Calculated properties

| formula | symmetry | system | theory | remark | result | measured |
|---|---|---|---|---|---|---|
| SnGe3O8 | C2/m | - | GGA-PBEsol | - | calculated minimum direct band gap 0.665 eV | - |
| Mn-Fe-Co compound Mn$_2$FeCo | P4/mmm, tetragonal | - | MEAM (force field) | - | Hill-averaged shear modulus G$_H$ 53.58 GPa; Hill-averaged Young's modulus 145.2 GPa; C11 188.2 GPa; C12 160.7 GPa; C13 144.6 GPa; C33 222.7 GPa | - |
| calcium manganese germanide (CaMn$_2$Ge$_2$) | I4/mmm, tetragonal | - | GGA-PBE | - | enthalpy of formation -0.34 eV per atom | - |
| cadmium tin sulfide (Cd$_4$SnS$_6$) | Cc, monoclinic | - | GGA-PBEsol | - | crystal density 4.768 g/cm3; average nearest-neighbor distance 2.465 Å; lattice parameter a 12.43 Å; b lattice parameter 7.241 Å; c-axis length 12.46 Å; lattice parameter β (conventional cell) 109.2 ° | - |
| cobalt nickel silicide (CoNi$_4$Si$_{10}$) | C2/m, monoclinic | +3% axial strain in the [010] direction | GGA-PBE | - | mean density of states in a window of roughly ±0.4 eV centred on E$_F$ 0.243 states/eV per atom; strain energy per atom 6.055 meV atom⁻¹; applied uniaxial stress (σ > 0 for tension) 4.547 GPa | - |
| Ag-Cu-Al compound AgCuAl$_2$ | P$\bar{6}$m2, hexagonal | biaxially strained by +2% in the (10$\bar{1}$0) plane | GGA-PBEsol | - | c-axis length 8.556 Å; crystal density 6.197 g/cm3; average nearest-neighbor distance 2.629 Å; distance from aluminum to the closest atom in its first coordination shell 2.570 Å; first-shell Al bond distance (max.) 2.907 Å; (10$\bar{1}$0) out-of-plane strain -1.599 % | - |
| zirconium platinum sulfide (ZrPtS$_4$) | C2/m, monoclinic | - | PET-OMAD-S+D3(BJ) (machine-learned potential) | - | average volume per atom 18.7 Å³/atom | - |
| 4H-SiC | - | +2.4% axial strain in the [1$\bar{1}$00] direction | Vashishta (force field) | - | minimum optical phonon frequency ω$_{min}$ at the Γ point (imaginary modes negative) 181.0 cm⁻¹ | - |
| Hg$_4$SeTe$_2$S | Pm, monoclinic | ordered, space group Pm, 46% unlike pairs | PET-OMAD-S+D3(BJ) (machine-learned potential) | - | average volume per atom 29.0 Å³/atom | - |
| cubic SrF2 | Fm-3m | +1.2% biaxial strain in the (110) plane | AM05 | - | strain energy per atom 1.652 meV atom⁻¹; average in-plane stress (σ$_{xx}$ + σ$_{yy}$)/2 (tensile > 0) 1.369 GPa | - |
| AgLiSb$_2$F$_{12}$ | R$\bar{3}$m, rhombohedral | at a pressure of 2.5 GPa | GGA-PBEsol | - | average volume per atom 16.2 Å³/atom | - |
| hafnium titanium vanadium oxide (HfTiV$_2$O$_8$) | Pm, monoclinic | biaxially strained by +2.4% in the (010) plane | PET-OMat-S (machine-learned potential) | - | average volume per atom 18.2 Å³/atom | - |
| cubic perovskite YAlO$_3$ | Pm$\bar{3}$m, cubic | - | PBE0@PBE | - | calculated minimum direct band gap 6.058 eV | - |
| MgZnGeO4 | Imma | +2% uniaxial strain along [100] | GGA-PBEsol | - | first-shell O bond distance (max.) 2.138 Å; mean ε$_{trans}$ -0.560 % | - |
| lithium yttrium sulfide (LiYS$_2$) | R$\bar{3}$m, rhombohedral | - | GGA-PBEsol | - | C33 77.51 GPa; C44 24.46 GPa; Poisson's ratio (Voigt–Reuss–Hill average) 0.242; longitudinal wave speed c$_L$ in a polycrystal 5.327 km/s; shear sound speed (polycrystalline) 3.107 km/s; Debye temperature from elastic wave velocities 380.5 K | - |
| strontium zirconium oxide (SrZrO$_3$) | R3m, rhombohedral | - | PET-OMat-S+D3(BJ) (machine-learned potential) | - | average volume per atom 14.3 Å³/atom | SrZrO3 (Pnma): volume 13.79 Å³/atom (diffraction) |
| ScAlNb2O8 | Cm | on the lattice of LuAlNb2O8 | HSE06 hybrid DFT | - | calculated minimum direct band gap 5.237 eV | - |
| CaMgSn2 | P4/mmm | on the lattice of CaZnSn2 | optB88-vdW | doubtful | average Fermi velocity 6.843 10⁵ m/s | - |
| Ru2RhNi | P3m1 | - | PET-OMat-S (machine-learned potential) | - | Hill-averaged shear modulus G$_H$ 117.5 GPa; Hill-averaged Young's modulus 304.9 GPa; C11 430.2 GPa; C12 154.4 GPa; C13 160.3 GPa; C33 444.1 GPa | - |
| zinc-blende GaP | - | - | MACE-MPA-0 (machine-learned potential) | without LO-TO splitting | highest-frequency Γ mode without LO–TO splitting 331 cm⁻¹ | highest zone-centre phonon 367.3 cm⁻¹ (zinc blende, 300 K, Raman scattering) |
| tetragonal zircon BiVO$_4$ | I4$_1$/amd, tetragonal | under biaxial strain of +2.4% in the (001) plane, other dimensions fixed | GGA-PBE | - | average nearest-neighbor distance 1.865 Å; distance from bismuth to the closest atom in its first coordination shell 2.496 Å; first-shell Bi bond distance (max.) 2.522 Å | - |
| PbSnNCl | R3m, rhombohedral | - | GGA-PBEsol | - | enthalpy of formation -0.10 eV per atom | - |
| Ag-Ni-Sn compound Ag$_2$NiSn | F$\bar{4}$3m, cubic | - | optB88-vdW | - | calculated band gap 0.00 eV | - |
| TaSTe | P$\bar{6}$m2, hexagonal | - | PBE+D3(BJ) | - | enthalpy of formation -0.72 eV per atom | - |
| Cs2AgGaCl6 | P-3m1 | - | PBE+D3(BJ) | - | calculated band gap 2.33 eV | - |
| Cd$_2$SeTe | P$\bar{4}$m2, tetragonal | - | MACE-MPA-0 (machine-learned potential) | - | Debye temperature from elastic wave velocities 159.6 K | - |
| gallium aluminum arsenide (GaAl$_2$As$_3$) | P3m1, trigonal | - | PBE+D4 | - | calculated minimum direct band gap 1.143 eV | - |
| NiPd | P-3m1 | - | SevenNet-l3i5 (machine-learned potential) | - | average volume per atom 13.6 Å³/atom | - |
| Ge$_3$Hf$_3$N$_8$ | R3, rhombohedral | - | GGA-PBE | - | directionally averaged hole effective mass (harmonic mean) 1.339 mₑ | - |
| lanthanum lutetium aluminum oxide (LaLuAl$_2$O$_6$) | P2$_1$/c, monoclinic | - | SevenNet-l3i5 (machine-learned potential) | - | enthalpy of formation -3.14 eV per atom | - |
| W-Ag compound WAg$_3$ | I4/mmm, tetragonal | - | vdW-DF-cx | doubtful: it includes the strain energy of another functional's geometry | enthalpy of formation 0.83 eV per atom | - |
| HgZnTe2 | P-4m2 | - | Stillinger-Weber (force field) | - | bulk modulus B$_0$ 47 GPa | - |